trigonal BaMgNNa₂O₈P (P3), [112̄0] axis strained uniaxially by +3.6% by PET-OMAD-S (machine-learned potential) -> V/N 12.0 Å3/atom
Pb3HfTi2O9 (Cmmm) by BLYP -> V/N 13.7 Å3/atom
α-tantalum hemicarbide (P3̄m1), under biaxial strain of +1.2% in the (0001) plane by DFT (LDA) -> V/N 13.5 Å3/atom [expt.: unstrained Ta2C (P-3m1): volume 13.77 Å³/atom (293 K, diffraction)]
trigonal ordered Ge₀.₅Sn₀.₅S₁.₅Se₀.₅ (P3m1) by r²SCAN+D3(BJ) -> V/N 22.0 Å3/atom
cubic CuZr (Pm3̄m), under biaxial strain of +1.5% in the (001) plane by EAM (force field) -> V/N 16.4 Å3/atom
rhombohedral C₅TaTi₄ (R3̄m), under biaxial strain of -1.5% in the (0001) plane by PET-MAD-S 1.6 (machine-learned potential) -> V/N 10.2 Å3/atom
tetragonal Al₂AsCTl (P4mm), under biaxial strain of +2% in the (001) plane by PET-OMat-S (machine-learned potential) -> V/N 21.5 Å3/atom
SnSi2CGe2 (P3m1) by DFT-PBE -> V/N 20.2 Å3/atom
GdNiSb (F-43m) by DFT-PBEsol -> V/N 20.9 Å3/atom
tetragonal AsMgNa (P4/nmm) by SevenNet-0 (machine-learned potential) -> V/N 23.4 Å3/atom [expt.: volume 23.26 Å³/atom (diffraction)]
B2 nickel monoaluminide (Pm3̄m) by DFT-PBE -> V/N 12.1 Å3/atom [expt.: volume 11.96 Å³/atom (diffraction)]
orthorhombic AlAs₃Ga₅P₃ (Pmm2), [001] axis strained uniaxially by -1% by GFN1-xTB (tight binding) -> V/N 22.8 Å3/atom
β-copper(I) iodide (P6₃mc) by DFT-PBE -> V/N 28.4 Å3/atom [expt.: volume 28.51 Å³/atom (diffraction)]
Ti3Nb2N5 (Immm) by DFT-r2SCAN -> V/N 10.0 Å3/atom
trigonal AlBN₃Sc (P3m1) by DFT-PBE -> V/N 10.4 Å3/atom
tetragonal lead(II) oxide by r²SCAN+rVV10 -> V/N 19.9 Å3/atom [expt.: volume 19.64 Å³/atom (2 K, diffraction)]